monoclinic Pd$_{4}$CuO$_{5}$ (space group Pm)
functional: r²SCAN
total magnetic moment per atom: 0.00 μB per atom

BaMgTl (space group P63/mmc)
functional: r²SCAN
total magnetic moment per atom: 0.00 μB per atom

YAl2Si2 (space group P-3m1)
functional: r²SCAN
total magnetic moment per atom: 0.00 μB per atom

monoclinic Lu$_{3}$O$_{4}$F (space group Cc)
functional: r²SCAN
total magnetic moment per atom: 0.00 μB per atom

hexagonal Zn$_{2}$Cu$_{3}$La (space group P6/mmm)
functional: r²SCAN
total magnetic moment per atom: 0.00 μB per atom

hexagonal Hf$_{4}$AsTe$_{3}$ (space group P$\bar{6}$m2)
functional: r²SCAN
total magnetic moment per atom: 0.00 μB per atom

Cu2MgZrO4 (space group P2/m)
functional: r2SCANh
total magnetic moment per atom: 0.00 μB per atom

tetragonal MnO$_{2}$ (space group I$\bar{4}$)
functional: r2SCAN+U
total magnetic moment per atom: 1.00 μB per atom

hexagonal Co$_{2}$Sc (space group P6$_{3}$/mmc)
functional: GGA-PBE
total magnetic moment per atom: 0.58 μB per atom

orthorhombic TiCsCl$_{3}$ (space group Cmcm)
functional: r2SCAN+rVV10
total magnetic moment per atom: 0.00 μB per atom

monoclinic Fe$_{2}$LuO$_{4}$ (space group P2/m)
functional: r2SCAN+U
total magnetic moment per atom: 0.00 μB per atom
measured: Fe2LuO4 (R-3m): net moment = 0.414 μB/atom (a saturated moment, from the magnetisation)

cubic ScBaTlF$_{6}$ (space group F$\bar{4}$3m)
functional: r2SCAN0
total magnetic moment per atom: 0.00 μB per atom

orthorhombic Mn$_{2}$P (space group Cmcm)
functional: r²SCAN
total magnetic moment per atom: 0.00 μB per atom

orthorhombic OsHfAs (space group Pnma)
functional: r²SCAN
total magnetic moment per atom: 0.00 μB per atom

rhombohedral Mn$_{2}$Sr$_{3}$Sb$_{2}$Te$_{2}$ (space group R$\bar{3}$m)
functional: r²SCAN
total magnetic moment per atom: 0.00 μB per atom

hexagonal Ga$_{2}$Mg$_{3}$Y$_{3}$Si (space group P$\bar{6}$)
functional: r²SCAN
total magnetic moment per atom: 0.07 μB per atom

orthorhombic Pt$_{4}$B (space group Pmma)
functional: r²SCAN
total magnetic moment per atom: 0.00 μB per atom

UC2Te (space group C2/m, #12)
functional: r²SCAN
total magnetic moment per atom: 0.00 μB per atom

α-NaFeO2-type HfSrN$_{2}$
functional: HSE
total magnetic moment per atom: 0.00 μB per atom

tetragonal CuLiRb$_{2}$O$_{2}$ (space group I4/mmm)
functional: r²SCAN
total magnetic moment per atom: 0.00 μB per atom

rhombohedral NbMnCl$_{6}$ (space group R3)
functional: r2SCAN+U+rVV10
remark: the magnetic order is undecided
total magnetic moment per atom: 0.50 μB per atom

MgCdS2 (space group Pmc21)
functional: HSEsol
total magnetic moment per atom: 0.00 μB per atom

hexagonal Zn$_{3}$LaAs$_{3}$ (space group P6$_{3}$/mmc)
functional: GGA-PBE
total magnetic moment per atom: 0.00 μB per atom

tetragonal Ni$_{2}$CaGeSi (space group I4mm)
functional: r²SCAN
total magnetic moment per atom: 0.00 μB per atom

trigonal NaNiPO$_{4}$·3H$_{2}$O (space group P3)
functional: r2SCAN+U+rVV10
remark: the magnetic order is undecided
total magnetic moment per atom: 0.12 μB per atom

FePCl8 (space group Pbcm)
functional: r2SCAN+U+rVV10
total magnetic moment per atom: 0.00 μB per atom

GeO2 (space group Cmc21)
functional: r²SCAN
total magnetic moment per atom: 0.00 μB per atom

orthorhombic KBF$_{2}$O$_{2}$H$_{2}$ (space group P2$_{1}$2$_{1}$2$_{1}$)
functional: r2SCAN+rVV10
total magnetic moment per atom: 0.00 μB per atom

tetragonal Au$_{6}$USrSi$_{2}$ (space group P4mm)
functional: GGA-PBE
total magnetic moment per atom: 0.00 μB per atom

tetragonal Pt$_{3}$CaP (space group P4/nmm)
functional: r2SCAN+rVV10
total magnetic moment per atom: 0.00 μB per atom

spinel GaFe$_{2}$O$_{4}$
functional: r²SCAN
total magnetic moment per atom: 1.29 μB per atom
measured: saturation moment per atom = 0.679 μB (spinel, quenched)

MoSi2-type Al$_{2}$Fe
functional: r²SCAN
total magnetic moment per atom: 0.00 μB per atom